DFT results

triclinic MnReS4 [P-1, triclinic]
functional: MACE-MPA-0+D3(BJ) (machine-learned potential)
average volume per atom: 17.5 Å3/atom

ScBiO3 [R3c]
functional: WC
average volume per atom: 13.5 Å3/atom
measured: ScBiO3 (C2): volume 13.73 Å³/atom (diffraction)

tetragonal KCo2SbAs [I4mm, tetragonal]
functional: SevenNet-0 (machine-learned potential)
average volume per atom: 21.7 Å3/atom

tetragonal Li2ClF [P4/mmm, tetragonal]
functional: r2SCAN+D3(BJ)
average volume per atom: 12.5 Å3/atom

zinc-blende hafnium(IV) carbide [F-43m, cubic]
functional: PET-OMAD-S (machine-learned potential)
average volume per atom: 15.6 Å3/atom

orthorhombic MgSn5O6 [Pmm2, orthorhombic]
functional: SevenNet-l3i5+D3(BJ) (machine-learned potential)
average volume per atom: 17.5 Å3/atom

trigonal CoNi2Si6 [P-3m1, trigonal]
functional: DFT (PBE)
average volume per atom: 13.1 Å3/atom

Fe3NiSi2 [Amm2]
functional: DFT (PBEsol)
average volume per atom: 10.6 Å3/atom

IrPtO4 [Pmmm]
functional: DFT (PBE)
average volume per atom: 11.1 Å3/atom

monoclinic NbSnSeS3 [Pm, monoclinic]
functional: PBE+D3(BJ)
average volume per atom: 22.0 Å3/atom

orthorhombic In2Al2AsSb3 [Amm2, orthorhombic]
functional: LAK
average volume per atom: 32.0 Å3/atom

monoclinic Sb4S3Se3 [P2/m, monoclinic]
functional: PET-MAD-S 1.6+D3(BJ) (machine-learned potential)
average volume per atom: 25.9 Å3/atom

monoclinic Hf3SSe5 [Cm, monoclinic]
functional: PET-OMAD-S+D3(BJ) (machine-learned potential)
average volume per atom: 22.2 Å3/atom

Mg4CdO5 [Immm]
functional: SevenNet-0+D3(BJ) (machine-learned potential)
average volume per atom: 10.2 Å3/atom

rhombohedral Ru2NiCu [R-3m, rhombohedral]
functional: PET-OMat-S (machine-learned potential)
average volume per atom: 12.8 Å3/atom

monoclinic LiAgTaNbTe6 [Cm, monoclinic]
functional: PET-OMat-S (machine-learned potential)
average volume per atom: 26.3 Å3/atom

hexagonal TaNb5N6 [P-62m, hexagonal]
functional: DFT (PBEsol)
average volume per atom: 10.4 Å3/atom

InGa3NAs3 [Pmm2]
functional: DFT (PBE)
average volume per atom: 21.5 Å3/atom

GeTi2SnO8 [R3m]
functional: MACE-MPA-0 (machine-learned potential)
average volume per atom: 25.2 Å3/atom

orthorhombic CdHg2Te3 [Imm2, orthorhombic]
functional: revPBE+D3(BJ)
average volume per atom: 34.7 Å3/atom

IrTe2 [C2/m]
functional: DFT (PBEsol)
average volume per atom: 23.6 Å3/atom
measured: IrTe2 (C2): volume 23.77 Å³/atom (100 K, diffraction)

TiNbS4 [Cmmm]
functional: SevenNet-l3i5 (machine-learned potential)
average volume per atom: 20.3 Å3/atom

monoclinic ScInGaN3 [P21/m, monoclinic]
functional: MACE-MPA-0+D3(BJ) (machine-learned potential)
average volume per atom: 11.1 Å3/atom

triclinic Al2Ga4P3As3 [P1, triclinic]
functional: DFT (PBE)
average volume per atom: 22.4 Å3/atom

orthorhombic MoReS2Te2 [Imm2, orthorhombic]
functional: DFT (PBEsol)
average volume per atom: 21.3 Å3/atom

FePd3 [Pmmm]
functional: MEAM (force field)
average volume per atom: 14.3 Å3/atom

monoclinic CaLa5 [C2/m, monoclinic]
functional: PET-OMat-S (machine-learned potential)
average volume per atom: 38.0 Å3/atom

monoclinic HfSn3S8 [C2/m, monoclinic]
functional: r2SCAN+D3(BJ)
average volume per atom: 22.9 Å3/atom

KSn3P3 [Pnma]
functional: PET-OMAD-S (machine-learned potential)
average volume per atom: 26.3 Å3/atom

monoclinic HfSnSe4 [Pc, monoclinic]
functional: MACE-MPA-0 (machine-learned potential)
remark: doubtful: it relaxed to a cell whose proportions differ from the given one's by over 8%
average volume per atom: 24.4 Å3/atom

orthorhombic Sn3SbAs2 [Immm, orthorhombic]
functional: DFT-LDA
average volume per atom: 24.4 Å3/atom

Sn3Si2GeO12 [P2]
functional: MACE-MPA-0 (machine-learned potential)
average volume per atom: 15.0 Å3/atom